r2SCAN+rVV10 predicts that KGe2Si5Sb (R3m, #160) has a V/N of 23.9 Å³ per atom.
r2SCAN+rVV10 predicts that Sr3LaBi3 (R3c) has a V/N of 36.3 Å³ per atom.
DFT (r2SCAN) predicts that Na3Li3BeO4 (P6_3mc, #186) has a V/N of 9.5 Å³ per atom.
r2SCAN+U predicts that GaVO4 (P-1) has a V/N of 12.5 Å³ per atom.
DFT (r2SCAN) gives MgZn4Be3Te8 (P1, #1) a V/N of 26.8 Å³ per atom.
DFT (PBEsol) predicts that Sc7O8 (Fm-3m) has a V/N of 11.2 Å³ per atom.
DFT (r2SCAN) gives Pt3Ga7 (Im-3m, #229) a V/N of 17.0 Å³ per atom.
r2SCAN+U gives CsNiO2 (P622) a V/N of 19.8 Å³ per atom.
As measured, SnSe (Fm-3m) has a volume of 27.27 Å³/atom (diffraction). r2SCAN+rVV10 predicts that SnSe (R-3m, #166) has a V/N of 28.7 Å³ per atom.
r2SCAN+rVV10 predicts that KGeSb (P6_3mc, #186) has a V/N of 31.5 Å³ per atom.
r2SCAN+U gives CoFeAu2O4 (P2/m) a V/N of 11.7 Å³ per atom.
In experiments on GeO2 (P42/mnm), the volume is 9.22 Å³/atom (diffraction). hybrid DFT (HSE06) gives β-cristobalite-type GeO2 (I-42d, #122) a V/N of 16.5 Å³ per atom.